| Formula | Space group | Case | Theory | Remark | Result | observed |
|---|---|---|---|---|---|---|
| orthorhombic GeSe2 | Fdd2 | gallium atom occupying a germanium lattice site (site 1 of 2), 1 in 12 | DFT-PBEsol | - | length of lattice vector a 11.43 Å; unit-cell edge length b 23.42 Å; cell parameter along the c axis 8.253 Å; ⟨d_NN⟩ (dopant site, 4-fold coordination) 2.429 Å; ΔV/V (per-atom volumes) 6.434 % | - |
| cubic Ni2AuSn | Fm-3m | - | DFT-PBE | - | density of states within about 0.2 eV of the Fermi energy 0.555 states/eV per atom; average v_F 6.386 10⁵ m/s; Hill-averaged shear modulus G_H 26.60 GPa; Hill Young's modulus E_H 75.27 GPa; single-crystal elastic constant C11 155.5 GPa; single-crystal elastic constant C12 143.7 GPa | - |
| YVO4 | I41/amd | (110) surface, 5.0 Å film | DFT-PBEsol | - | calculated band gap E_g 3.11 eV | bulk YVO4 (I41/amd): band gap 3.7 eV (phosphor host, Eu activated) |
| orthorhombic Ti4PtAl7 | Pmmm | neutral vacant aluminum site (site 2 of 5), 24-atom cell, from the pure elements | PET-OMAD-S (machine-learned potential) | - | E_form 2.11 eV | - |
| Chevrel-phase Mo6SnS8 | - | chlorine atom occupying a sulfur lattice site (3-fold site), 1 in 16 | DFT-PBE | - | length of lattice vector a 9.277 Å; cell parameter along the c axis 11.50 Å; ⟨d_NN⟩ (dopant site, 3-fold coordination) 2.464 Å; ΔV/V (per-atom volumes) 0.721 % | - |
| rhombohedral ordered CdGe0.5Si0.5O3 | R3 | bismuth atom occupying a silicon lattice site, 1 in 4 | DFT-PBEsol | - | total magnetic moment per cell 0.926 μB; highest spin magnetic moment among all atomic sites 0.123 μB | - |
| orthorhombic ordered Cd0.8Hg0.2Te (100) | Imm2 | 6.9 Å film | DFT-PBE | - | CBM depth below vacuum 3.68 eV | - |
| tetragonal YOCl (101) | P4/nmm | 13.2 Å film | DFT-PBE | - | calculated lowest direct band-gap energy E_dir 4.480 eV | - |
| rhombohedral ordered TiNCl0.5Br0.5 | R3m | neutral vacant titanium site (site 2 of 2), 24-atom cell, from the pure elements | DFT (LDA) | - | E_form 10.85 eV | - |
| trigonal LiNiOS (11-20) | P3m1 | 4.5 Å film | DFT-PBE | doubtful: it includes the strain energy of another functional's geometry | surface energy per unit area 0.69 J m⁻² | - |
| Ba3Pb7Ge2 | C2/m | - | DFT-r2SCAN | - | mean bond length at the Pb site for 12-fold coordination 3.571 Å; mean bond length at the Ge site for 12-fold coordination 3.579 Å | - |
| hexagonal TaMoS2Se2 | P-6m2 | neutral vacant selenium site, 24-atom cell | r2SCAN+D3(BJ) | - | density of states within about 0.4 eV of the Fermi energy 0.408 states/eV per atom | - |
| rutile GeO2 (101) | - | 9.7 Å film | PBE+D3(BJ) | - | valence band maximum below the vacuum level 7.15 eV | - |
| rhombohedral ordered In0.5Ga0.5S | R3m | 2D sheet, 3 layers | r2SCAN+D3(BJ) | - | mean distance to the closest neighbouring atom 2.429 Å; thickness t measured between outermost atomic centres 20.91 Å; average interlayer spacing 8.006 Å | - |
| rhombohedral C | R-3m | 2D sheet, 1 layer | DFT-PBE | - | E_vac − E_F 4.28 eV | C (graphene, P63/mmc): work function 4.6 eV (monolayer) |
| tetragonal In2GaAs3 | I-4m2 | - | PBEsol+D3 | doubtful: it includes the strain energy of another functional's geometry | formation enthalpy -0.24 eV per atom | - |
| rhombohedral InBP2 (11-20) | R3m | 7.3 Å film | DFT-PBE | - | CBM depth below vacuum 4.28 eV | - |
| beta-V2N | - | neutral vacant nitrogen site (site 2 of 2), 27-atom cell, N-rich | revPBE | doubtful: it includes the strain energy of another functional's geometry | E_form 2.75 eV | - |
| AuGaGeSe4 | I-4 | - | DFT-PBE | - | cell volume per atom 25.9 A^3/atom | - |
| trigonal NiCuAl3 (11-20) | P-3m1 | 6.1 Å film | DFT-r2SCAN | - | E_vac − E_F 4.79 eV | - |
| orthorhombic TiVGe2 (100) | Imm2 | 6.4 Å film | DFT-PBEsol | - | density of states within about 0.2 eV of the Fermi energy 0.869 states/eV per atom | - |
| trigonal ordered Zr0.5Hf0.5SSe | P-3m1 | neutral hydrogen interstitial, 24-atom cell | PBE+D3(BJ) | doubtful: the moment doesn't fit the electron count, so bands are partly filled on this k-mesh | total magnetic moment per cell 0.556 μB; highest spin magnetic moment among all atomic sites 0.080 μB | - |
| GeBiSbSe4 | R3m | - | rev-vdW-DF2 | - | formation enthalpy -0.29 eV per atom | - |
| orthorhombic AlBN2 | Pmc21 | neutral hydrogen interstitial, 64-atom cell, from the pure elements | MACE-MPA-0 (machine-learned potential) | - | E_form 1.58 eV | - |